Ge2Sb2SeTe4 (space group Cm) (ε_biax = -4.5% in the (010) plane, all other strains zero) was studied in MACE-MPA-0 (machine-learned potential), where its energy relative to the unstrained cell equals 17.35 meV/atom and its mean in-plane stress, positive in tension equals -2.650 GPa. AlGa5P3As3 (space group Cm) (+2% uniaxial strain parallel to [100]) was studied in DFT-PBEsol, where its longest distance from Ga to its first shell of neighbours equals 2.460 Å and its mean transverse strain equals -0.582 %. Within PBE0@PBE, ordered Ga0.5Al0.5N (space group Pmn2_1) ((100)-plane biaxial strain: +1.5%) is found to have a computed smallest direct gap of 4.630 eV. HfGeO4 (hafnium germanate) (space group Cmmm) was studied in DFT-PBE (remark: doubtful), where its lowest optical phonon at the zone centre (negative if imaginary) equals 137.9 cm⁻¹. Within DFT-r2SCAN, CdHgPtGd (space group F-43m) (remark: doubtful: it includes the strain energy of another functional's geometry) is found to have a formation energy of -0.61 eV per atom. Within PBE+D3(BJ), ordered GaTe0.5Se0.5 (space group P-3m1) (+0.75% uniaxial strain parallel to [1-100]) is found to have a computed smallest direct gap of 0.353 eV. When GaTe0.5Se0.5 (alloy, monoclinic, C2/m) is measured, the band gap is 1.8 eV (nanostructure, photoluminescence). AuInP2 (space group P-4m2) was studied in SCAN, where its volume equals 22.1 Å³ per atom. Ga2InScSe6 (space group R3) was studied in WC, where its computed smallest direct gap equals 0.525 eV. A 2D slab of ordered W0.5Mo0.5O3 (under an in-plane biaxial strain of -0.8%) was studied in DFT-PBEsol (remark: doubtful), where its electron affinity equals 8.69 eV. Within PET-OMAD-S (machine-learned potential), AlHf2Be2Sb (space group P-6m2) ((0001)-plane biaxial strain: -0.8%) is found to have an energy relative to the unstrained cell of 1.213 meV/atom and a mean in-plane stress, positive in tension of -1.535 GPa. ordered Ba0.5Sr0.5NbO3 (space group P4/mmm) was studied in MACE-MPA-0 (machine-learned potential), where its volume equals 13.9 Å³ per atom. Within DFT-PBEsol, Sn6SSe3Te2 (space group Cm) (in the unit cell of Ge6SSe3Te2) is found to have a shear modulus (Hill average) of 31.13 GPa, a Young's modulus (Hill average) of 84.70 GPa, a Poisson's ratio (Hill average) of 0.360, a longitudinal speed of sound in a polycrystal of 4.379 km/s, a transverse speed of sound in a polycrystal of 2.046 km/s and an elastic Debye temperature of 241.1 K. Within HSE06@PBE, SiGe5N8 (space group Pm) (-3% biaxial strain in the (001) plane) is found to have a computed band gap of 4.26 eV. TaMn3Na2O8 (space group P6_3mc) was studied in DFT-r2SCAN, where its computed gap between filled and empty bands at the mesh's k-points, which can be wider than the band gap (0 if under 0.1 eV) equals 0.00 eV. Within DFT-PBEsol, PbSiH8 (space group Amm2) is found to have a density of states within about 0.2 eV of the Fermi level of 0.145 states/eV per atom. Within DFT-PBEsol, PdAuSn6Bi2 (space group P2) (-2.4% biaxial strain in the (100) plane) is found to have a volume of 24.8 Å³ per atom.